DFT results

hybrid DFT (HSE06) gives the (100) surface of KNaLaNbO5 (space group P4/nmm) (8.6 Å film) a theoretical E_g of 4.09 eV.
hybrid DFT (HSE06) predicts that Ag substituting for Si in monoclinic Cu2SiS3 (space group Cc) (1 in 6) has a theoretical max. energy gap near E_F of 1.988 eV and a theoretical HOMO-LUMO gap of 0.000 eV. As measured, undoped Cu2SiS3 (Cc) has a band gap of 2.56 eV (powder).
hybrid DFT (HSE06) gives a (11-20) slab of SrUO4 (strontium uranate) (space group R-3m) (thickness t = 5.8 Å) an average nearest-neighbor distance ⟨d_NN⟩ of 2.103 Å, a film thickness measured between the outermost atomic centers of 4.230 Å and a minimum distance between any two atoms of 1.907 Å.
SevenNet-l3i5 (machine-learned potential) gives Y4Mg6Si3Ge (space group P1) an energy relative to the composition-weighted average of Y2Mg3Si2 and Y2Mg3Ge2 in their C2/m forms of -1.258 meV per atom.
DFT-PBEsol gives In3TiZr4(100) surface (space group I4/mmm) (thickness t = 8.7 Å) an electronic density of states near the Fermi level (within about 0.2 eV) of 1.100 states/eV per atom.
r²SCAN+D4 predicts that an isolated sheet of BiSbSeTe2 (space group Cm) (thickness 1 layer) has an electron affinity χ of 4.36 eV.
EAM (force field) predicts that AuCu8 (space group Immm) has a G_Hill of 26.75 GPa, a VRH-averaged elastic modulus E of 74.40 GPa, a max. Γ phonon freq. (computed cell) of 232.4 cm-1, an isotropic Poisson ratio (VRH) of 0.391, a longitudinal sound velocity v_l (polycrystalline) of 3.781 km/s and a transverse sound velocity v_t of the polycrystalline aggregate of 1.602 km/s.
LAK gives PdSiTi (space group P-62m) (remark: doubtful: it includes the strain energy of another functional's geometry) a formation enthalpy of -0.70 eV/atom.
DFT (r2SCAN) gives CoPdZr4 (space group P4/mcc) an average volume per atom of 19.2 A^3/atom.
HISS gives Pt5SbSn (space group P4/mmm) an electronic density of states near the Fermi level (within about 0.4 eV) of 0.282 states/eV per atom.
AM05 predicts that the (010) surface of Cs4RhO4 (space group C2/m) (6.6 Å film) has a maximum local spin moment of 1.480 μ_B.
r²SCAN+rVV10 gives a neutral Zr monovacancy in ordered Hf1.5Zr0.5N (space group C2/m) (36-atom simulation cell) an electronic density of states near the Fermi level (within about 0.4 eV) of 0.599 states/eV per atom.
vdW-DF gives AgAl6NiRu2 (space group C2) an electronic density of states near the Fermi level (within about 0.4 eV) of 0.220 states/eV per atom.
DFT (LDA) predicts that S4Se2Sn3 (space group C2/m) has an average electron effective mass of 0.28 mₑ.
HISS gives AsCdInS(11-20) surface (space group R3m) (thickness t = 12.7 Å) (remark: doubtful: it includes the strain energy of another functional's geometry) a surface energy per unit area of 0.51 J/m².
DFT (r2SCAN) predicts that a neutral O monovacancy (site 1 of 5) in HfLuO5Sc (space group Cmc21) (32-atom simulation cell) has a mean outward relaxation of the nearest neighbours around the defect of -0.006 Å and a greatest distance moved by any host atom of 0.089 Å.